* CaMgPb (No. 129), at a pressure of 2 GPa: HSE06 (remark: without LO-TO splitting) highest Γ-point phonon frequency 270 cm^-1
* CsIn2NbTe4 (No. 121): r²SCAN theoretical density 5.047 g/cm³, mean nearest-neighbor separation 2.953 Å, a-axis length 8.296 Å, unit-cell edge length c 9.234 Å, mean In–neighbor distance (4 nearest neighbors) 3.319 Å
* WPt2 (Immm): HSE06 mean atomic volume 15.0 A^3/atom
* AuMgZn (No. 6): HSE06 calculated energy band gap 0.00 eV
* CaS2 (No. 63): HISS (remark: without LO-TO splitting) highest Γ-point phonon frequency 517 cm^-1
* C3NbTaV (No. 99): AM05 mean atomic volume 10.4 A^3/atom
* Al2N5Sc2Y (No. 166): PET-MAD-S 1.6 (machine-learned potential) bulk modulus B 203 GPa
* Nb2ReZn (P4/mmm): PBEsol lowest zone-centre optic mode frequency (negative when imaginary) 138.4 cm^-1
* AgSSeY (No. 4): r²SCAN lowest zone-centre optic mode frequency (negative when imaginary) 36.55 cm^-1, ⟨ε∞⟩ 7.407, long-wavelength index of refraction (isotropic average) 2.722
* AuNi (No. 221): LDA ΔHf 0.09 eV per atom
* Ta3Ru4Cu (Pmmm), +1.5% uniaxial strain along [001]: r²SCAN lowest zone-centre optic mode frequency (negative when imaginary) 77.75 cm^-1
* Cd5Se3Te2 (Imm2): HSE06 calculated energy band gap 1.14 eV; vs experimental value: CdSe0.6Te0.4 (hexagonal, P63mc): band gap 1.55 eV (film, optical absorption)
* ordered InP0.5Sb0.5 (No. 122): BEEF-vdW bulk modulus B 44 GPa
* MoPt3Se2Te6 (No. 156): r2SCAN+rVV10+SOC average DOS within approximately ±0.4 eV of the Fermi level 0.462 states/eV per atom
* ordered K0.5Rb0.5AlO2 (No. 82): PBEsol bulk modulus B 72 GPa
* Ag2GeS2Te (No. 36), +3% shear, axes [010] and [001]: r²SCAN calculated minimum direct band gap 0.797 eV